DFT results

HSE06+D3 predicts that C2Cl3N (Cmc21) (at 3 GPa) has a lattice parameter along the a axis of 6.776 angstrom, a b-axis lattice constant of 6.707 angstrom, a c of 9.500 angstrom, a density ρ of 2.221 g/cm³, a mean nearest-neighbour (NN) spacing of 1.504 angstrom and a Cl-site bond distance averaged over the first neighbor shell of 1.753 angstrom.

DFT (r2SCAN) predicts that α-lead dioxide (under uniaxial strain of -0.8% in the [001] direction) has a lattice parameter along the a axis of 5.080 angstrom, a b-axis lattice constant of 5.959 angstrom, a c of 5.445 angstrom, a density ρ of 9.639 g/cm³, a mean nearest-neighbour (NN) spacing of 2.139 angstrom and a minimum first-shell distance around O of 2.139 angstrom. Experiment gives PbO2 (Pbcn) a = 4.948, b = 5.951, c = 5.497 Å (diffraction, on the paper's own axes). Experiment gives unstrained PbO2 (α (columbite), Pbcn) a density of 9.8 g/cm³ (X-ray).

hybrid DFT (HSE06) gives scandium oxide (Pbca) (+3.6% (100) biaxial strain) a lattice parameter along the a axis of 5.182 angstrom, a b-axis lattice constant of 5.751 angstrom, a c of 16.02 angstrom, a density ρ of 3.837 g/cm³, a mean nearest-neighbour (NN) spacing of 2.058 angstrom and a minimum first-shell distance around O of 2.049 angstrom. Experiment gives unstrained Sc2O3 (body-centred cubic, Ia-3) a density of 3.864 g/cm³.

DFT (r2SCAN) predicts that GaB4NP4 (R3m) has a lattice parameter along the a axis of 3.210 angstrom, a c of 40.31 angstrom, a density ρ of 3.474 g/cm³ and a mean nearest-neighbour (NN) spacing of 1.901 angstrom.

DFT (r2SCAN) gives indium gold aluminum germanide (In3AuAl3Ge2) (P-62m) a lattice parameter along the a axis of 6.982 angstrom, a c of 4.259 angstrom, a density ρ of 7.090 g/cm³, a mean nearest-neighbour (NN) spacing of 2.741 angstrom, a minimum first-shell distance around In of 2.843 angstrom and a longest center-to-vertex distance in the In coordination polyhedron of 3.667 angstrom.

rVV10 predicts that vanadium tin platinum selenide (VSn2PtSe8) (P3m1) (under uniaxial strain of +1.6% in the [0001] direction) has a lattice parameter along the a axis of 3.812 angstrom, a c of 23.41 angstrom, a density ρ of 6.287 g/cm³, a mean nearest-neighbour (NN) spacing of 2.667 angstrom, a minimum first-shell distance around V of 2.588 angstrom and a longest center-to-vertex distance in the V coordination polyhedron of 2.614 angstrom.

DFT (r2SCAN) gives Sr2Ca3Pt2 (C2/m) a lattice parameter along the a axis of 12.86 angstrom, a b-axis lattice constant of 4.212 angstrom, a c of 8.893 angstrom, a density ρ of 5.183 g/cm³, a mean nearest-neighbour (NN) spacing of 3.016 angstrom and an angle β between the conventional lattice vectors a and c of 114.2 degrees.

r2SCAN+rVV10 predicts that molybdenum trioxide (Cmcm) (under uniaxial strain of -1% in the [100] direction) has a lattice parameter along the a axis of 3.712 angstrom, a b-axis lattice constant of 13.99 angstrom, a c of 3.740 angstrom, a density ρ of 4.922 g/cm³, a mean nearest-neighbour (NN) spacing of 1.790 angstrom and a minimum first-shell distance around O of 1.669 angstrom. Experiment gives unstrained MoO3 (rhombic, Pnma) a density of 4.7 g/cm³.

DFT (r2SCAN) gives palladium copper germanide (Pd4Cu3Ge) (I4/mmm) (-1.2% (001) biaxial strain) a lattice parameter along the a axis of 4.271 angstrom, a c of 11.78 angstrom, a density ρ of 10.64 g/cm³, a mean nearest-neighbour (NN) spacing of 2.584 angstrom, a minimum first-shell distance around Ge of 2.582 angstrom and a longest center-to-vertex distance in the Ge coordination polyhedron of 3.020 angstrom.

DFT (r2SCAN) gives In12C2P3N (P1) (+1.2% (001) biaxial strain) a lattice parameter along the a axis of 6.428 angstrom, a b-axis lattice constant of 7.531 angstrom, a c of 8.138 angstrom, a density ρ of 6.687 g/cm³, a mean nearest-neighbour (NN) spacing of 2.463 angstrom and a minimum first-shell distance around N of 2.365 angstrom.

DFT (r2SCAN) gives intermetallic MgCdSc3Ag (I4/mmm) a lattice parameter along the a axis of 4.912 angstrom, a c of 21.38 angstrom, a density ρ of 4.886 g/cm³, a mean nearest-neighbour (NN) spacing of 3.005 angstrom, a minimum first-shell distance around Sc of 2.964 angstrom and a longest center-to-vertex distance in the Sc coordination polyhedron of 3.686 angstrom.

r2SCAN+D3(BJ) gives C28H14Cl2N4 (P-1) a lattice parameter along the a axis of 7.219 angstrom, a b-axis lattice constant of 7.981 angstrom, a c of 9.774 angstrom, a density ρ of 1.556 g/cm³ and a mean nearest-neighbour (NN) spacing of 1.201 angstrom.

DFT (r2SCAN) gives ruthenium bismuth oxide (RuBi2O6) (C2/m) (+1.6% (100) biaxial strain) a lattice parameter along the a axis of 15.64 angstrom, a b-axis lattice constant of 3.846 angstrom, a c of 8.185 angstrom, a density ρ of 8.499 g/cm³, a mean nearest-neighbour (NN) spacing of 2.055 angstrom and a minimum first-shell distance around Bi of 2.314 angstrom.

DFT (r2SCAN) gives strontium gold arsenide (SrAuAs) (P-6m2) a lattice parameter along the a axis of 4.452 angstrom, a c of 4.370 angstrom, a density ρ of 7.958 g/cm³, a mean nearest-neighbour (NN) spacing of 2.838 angstrom, a minimum first-shell distance around Au of 2.570 angstrom and a longest center-to-vertex distance in the Au coordination polyhedron of 2.570 angstrom.

DFT-PBEsol gives intermetallic Zn2Ni12CuAg (Cmmm) (-2.25% (001) biaxial strain) a lattice parameter along the a axis of 6.838 angstrom, a b-axis lattice constant of 9.877 angstrom, a c of 5.140 angstrom, a density ρ of 9.630 g/cm³, a mean nearest-neighbour (NN) spacing of 2.404 angstrom and a minimum first-shell distance around Ni of 2.372 angstrom.

DFT (r2SCAN) predicts that Ca2Au2AsSb (P3m1) (+3% biaxial strain in the (0001) plane) has a lattice parameter along the a axis of 4.672 angstrom, a c of 7.860 angstrom, a density ρ of 7.497 g/cm³, a mean nearest-neighbour (NN) spacing of 2.882 angstrom, a minimum first-shell distance around Sb of 2.720 angstrom and a longest center-to-vertex distance in the Sb coordination polyhedron of 2.720 angstrom.

DFT (r2SCAN) predicts that NbGeO4 (Cmmm) (+2% (001) biaxial strain) has a lattice parameter along the a axis of 6.677 angstrom, a b-axis lattice constant of 6.788 angstrom, a c of 2.867 angstrom, a density ρ of 5.867 g/cm³, a mean nearest-neighbour (NN) spacing of 1.940 angstrom and a minimum first-shell distance around Nb of 2.060 angstrom.

DFT-PBEsol gives intermetallic TiFe3Al2 (P4/mmm) (-1.2% (001) biaxial strain) a lattice parameter along the a axis of 2.847 angstrom, a c of 8.641 angstrom, a density ρ of 6.388 g/cm³, a mean nearest-neighbour (NN) spacing of 2.470 angstrom, a minimum first-shell distance around Ti of 2.479 angstrom and a longest center-to-vertex distance in the Ti coordination polyhedron of 2.479 angstrom.

hybrid DFT (HSE06) gives cadmium metaborate (I4/m) (under uniaxial strain of -1.2% in the [001] direction) a lattice parameter along the a axis of 6.053 angstrom, a c of 4.001 angstrom, a density ρ of 4.487 g/cm³, a mean nearest-neighbour (NN) spacing of 1.580 angstrom, a minimum first-shell distance around B of 1.472 angstrom and a longest center-to-vertex distance in the B coordination polyhedron of 1.472 angstrom.

DFT (r2SCAN) gives rubidium palladium platinum oxide (Rb2PdPtO4) (Amm2) (-1.2% (100) biaxial strain) a lattice parameter along the a axis of 6.009 angstrom, a b-axis lattice constant of 4.715 angstrom, a c of 11.90 angstrom, a density ρ of 5.283 g/cm³, a mean nearest-neighbour (NN) spacing of 2.172 angstrom and a minimum first-shell distance around O of 1.963 angstrom.

DFT (r2SCAN) predicts that NbMoIr6 (P-6m2) (+2.4% uniaxial strain along [1-100]) has a lattice parameter along the a axis of 5.626 angstrom, a c of 4.399 angstrom, a density ρ of 18.76 g/cm³, a mean nearest-neighbour (NN) spacing of 2.715 angstrom, a minimum first-shell distance around Ir of 2.699 angstrom and a longest center-to-vertex distance in the Ir coordination polyhedron of 2.875 angstrom.

DFT-PBEsol gives CGeSi3 (C2/m) (at a pressure of 16 GPa) a lattice parameter along the a axis of 10.97 angstrom, a b-axis lattice constant of 3.023 angstrom, a c of 9.243 angstrom, a density ρ of 4.042 g/cm³, a mean nearest-neighbour (NN) spacing of 1.970 angstrom and a minimum first-shell distance around Ge of 1.969 angstrom.

DFT (r2SCAN) gives vanadium chromium germanide (V6CrGe) (Pm-3) (at a pressure of 6 GPa) a lattice parameter along the a axis of 4.664 angstrom, a density ρ of 7.041 g/cm³, a mean nearest-neighbour (NN) spacing of 2.346 angstrom, a minimum first-shell distance around Cr of 2.591 angstrom, a longest center-to-vertex distance in the Cr coordination polyhedron of 2.591 angstrom and a volumetric strain of -2.716 %.

DFT (r2SCAN) predicts that infinite-layer SrCuO2 (P4/mmm) has a lattice parameter along the a axis of 3.906 angstrom, a c of 3.449 angstrom, a density ρ of 5.780 g/cm³, a mean nearest-neighbour (NN) spacing of 2.116 angstrom, a minimum first-shell distance around Sr of 2.605 angstrom and a longest center-to-vertex distance in the Sr coordination polyhedron of 2.605 angstrom. In experiments on SrCuO2 (P4/mmm), a = 3.926, c = 3.432 Å (powder). In experiments on SrCuO2 (Cmcm), the density is 5.32 g/cm³ (single crystal, X-ray density).

HSE06+D3 predicts that C2HCl5 (Pnma) (at a pressure of 1 GPa) has a lattice parameter along the a axis of 10.37 angstrom, a b-axis lattice constant of 10.38 angstrom, a c of 6.045 angstrom, a density ρ of 2.064 g/cm³, a mean nearest-neighbour (NN) spacing of 1.560 angstrom and a minimum first-shell distance around C of 1.089 angstrom.

r2SCAN+D3(BJ) predicts that hafnium platinum selenide (Hf3PtSe8) (P-3m1) (-1.5% (0001) biaxial strain) has a lattice parameter along the a axis of 3.676 angstrom, a c of 24.32 angstrom, a density ρ of 7.949 g/cm³, a mean nearest-neighbour (NN) spacing of 2.611 angstrom, a minimum first-shell distance around Hf of 2.648 angstrom and a longest center-to-vertex distance in the Hf coordination polyhedron of 2.648 angstrom.

DFT (r2SCAN) predicts that intermetallic Nb3FeCu (Fmmm) (-2.25% (001) biaxial strain) has a lattice parameter along the a axis of 5.151 angstrom, a b-axis lattice constant of 8.313 angstrom, a c of 14.62 angstrom, a density ρ of 8.450 g/cm³, a mean nearest-neighbour (NN) spacing of 2.461 angstrom and a minimum first-shell distance around Nb of 2.501 angstrom.

DFT (r2SCAN) predicts that tantalum niobium tungsten carbide (Ta3NbW2C3) (P3m1) has a lattice parameter along the a axis of 3.097 angstrom, a c of 14.48 angstrom, a density ρ of 14.35 g/cm³ and a mean nearest-neighbour (NN) spacing of 2.159 angstrom.

DFT (r2SCAN) gives intermetallic MoIr3 (P63/mmc) (-0.5% (0001) biaxial strain) a lattice parameter along the a axis of 5.485 angstrom, a c of 4.409 angstrom, a density ρ of 19.45 g/cm³, a mean nearest-neighbour (NN) spacing of 2.714 angstrom, a minimum first-shell distance around Mo of 2.716 angstrom and a longest center-to-vertex distance in the Mo coordination polyhedron of 2.742 angstrom. As measured, unstrained MoIr3 (MgCd3 type, P63/mmc) has a = 5.487, c = 4.385 Å.

DFT (r2SCAN) predicts that BiSbO2Se (Cmmm) (-1.5% (001) biaxial strain) has a lattice parameter along the a axis of 5.323 angstrom, a b-axis lattice constant of 11.98 angstrom, a c of 5.478 angstrom, a density ρ of 8.400 g/cm³, a mean nearest-neighbour (NN) spacing of 2.425 angstrom and a minimum first-shell distance around Bi of 2.354 angstrom.

DFT-PBEsol predicts that intermetallic Co4Pd3 (I4/mmm) has a lattice parameter along the a axis of 2.628 angstrom, a c of 24.93 angstrom, a density ρ of 10.70 g/cm³ and a mean nearest-neighbour (NN) spacing of 2.488 angstrom.

DFT-PBEsol gives intermetallic CoAg6Al (P4/mmm) (+2.25% (001) biaxial strain) a lattice parameter along the a axis of 4.074 angstrom, a c of 7.630 angstrom, a density ρ of 9.612 g/cm³, a mean nearest-neighbour (NN) spacing of 2.779 angstrom, a minimum first-shell distance around Al of 2.815 angstrom and a longest center-to-vertex distance in the Al coordination polyhedron of 2.881 angstrom.